AgMnBr3 (space group C2/m), neutral Br vacancy (site 2 of 2), 30-atom cell / HSE06 / theoretical largest energy gap near the Fermi level: 1.983 eV / theoretical gap between the highest occupied and lowest unoccupied levels: 0.638 eV / total spin moment m$_s$ of the cell: 29 μ_B / maximum local spin moment: 4.551 μ_B
ordered Sn$_{0.1875}$Ge$_{0.4375}$Si$_{0.375}$ (space group Cm, no. 8), Si$_\text{Ge}$ (q = 0) (site 1 of 7), 48-site supercell / B3LYP / theoretical largest energy gap near the Fermi level: 0.446 eV / theoretical gap between the highest occupied and lowest unoccupied levels: 0.446 eV
cubic AlF$_3$ / DD-r²SCANH / theoretical largest energy gap near the Fermi level: 14.74 eV / theoretical gap between the highest occupied and lowest unoccupied levels: 14.74 eV [lab value: AlF3 (R-3c): band gap = 11.0 eV (approximate value)]
AgInS$_4$Zn$_2$ (space group I$\bar{4}$2m, no. 121), As$_\text{S}$, on 1 of 16 sublattice sites / PBEsol / theoretical largest energy gap near the Fermi level: 0.540 eV / theoretical gap between the highest occupied and lowest unoccupied levels: 0.000 eV [lab value: undoped Ag0.5In0.5ZnS2 (alloy): optical gap = 1.95 eV (solid solution of ZnS and AgInS2)]
Bi$_2$O$_4$Sr (space group C2/m, no. 12), Ca$_\text{Bi}$ (site 2 of 2), on 1 of 8 sublattice sites / HSE06+D3(BJ) / theoretical largest energy gap near the Fermi level: 1.959 eV / theoretical gap between the highest occupied and lowest unoccupied levels: 1.302 eV / total spin moment m$_s$ of the cell: 1 μ_B / maximum local spin moment: 0.355 μ_B
ordered BeSiP$_{1.5}$As$_{0.5}$ (space group C2, no. 5), Sn$_\text{Si}$, on 1 of 16 sublattice sites / HSE06 / theoretical largest energy gap near the Fermi level: 1.635 eV / theoretical gap between the highest occupied and lowest unoccupied levels: 1.635 eV
CuLaO$_2$ (space group P6$_3$/mmc, no. 194), Ni$_\text{Cu}$, on 1 of 8 sublattice sites / HSE06 (remark: doubtful) / theoretical largest energy gap near the Fermi level: 1.962 eV
CNNaS (space group Pnma, no. 62), P$_\text{S}$, on 1 of 8 sublattice sites / mBEEF / theoretical largest energy gap near the Fermi level: 2.876 eV / theoretical gap between the highest occupied and lowest unoccupied levels: 0.938 eV
Cd2OS (space group Cmc21), neutral O vacancy, 32-atom cell / r²SCAN / theoretical largest energy gap near the Fermi level: 1.248 eV / theoretical gap between the highest occupied and lowest unoccupied levels: 1.248 eV
LiCu3TiTe4 (space group P-43m), Na substituting for Li, 1 in 4 / HISS / theoretical largest energy gap near the Fermi level: 2.076 eV / theoretical gap between the highest occupied and lowest unoccupied levels: 2.076 eV [lab value: undoped LiCu3TiTe4 (P-43m): band gap = 1.34 eV (powder, diffuse reflectance)]
Cd$_5$S$_4$Te$_2$Zn (space group P3m1, no. 156), Se$_\text{Te}$ (site 2 of 2), on 1 of 8 sublattice sites / HSE06 / theoretical largest energy gap near the Fermi level: 0.752 eV / theoretical gap between the highest occupied and lowest unoccupied levels: 0.752 eV
Ge$_2$HfO$_8$Si (space group C2/m, no. 12) / HSE06 / theoretical largest energy gap near the Fermi level: 4.405 eV / theoretical gap between the highest occupied and lowest unoccupied levels: 4.405 eV
Ga$_3$In$_4$N$_7$ (space group R3m, no. 160), In$_\text{Ga}$ (q = 0) (site 1 of 3), 42-site supercell / HSE06 / theoretical largest energy gap near the Fermi level: 0.998 eV / theoretical gap between the highest occupied and lowest unoccupied levels: 0.998 eV
B$_2$Co$_2$O$_5$ (space group P$\bar{1}$, no. 2), F$_\text{O}$ (site 5 of 5), on 1 of 20 sublattice sites / HSE06 / theoretical largest energy gap near the Fermi level: 2.109 eV / theoretical gap between the highest occupied and lowest unoccupied levels: 2.109 eV / total spin moment m$_s$ of the cell: 23 μ_B / maximum local spin moment: 2.703 μ_B
ordered Cd$_{0.4}$Zn$_{0.6}$S$_{0.4}$Se$_{0.6}$ (space group Imm2, no. 44) / HSE06 / theoretical largest energy gap near the Fermi level: 2.014 eV / theoretical gap between the highest occupied and lowest unoccupied levels: 2.014 eV
Cu$_2$MgS$_4$Si (space group Pmn2$_1$, no. 31), Ge$_\text{Mg}$, on 1 of 4 sublattice sites / HSE06 / theoretical largest energy gap near the Fermi level: 2.753 eV / theoretical gap between the highest occupied and lowest unoccupied levels: 2.753 eV [lab value: undoped Cu2MgS4Si (Pmn21): optical gap = 3.2 eV (at an unstated temperature, by diffuse reflectance)]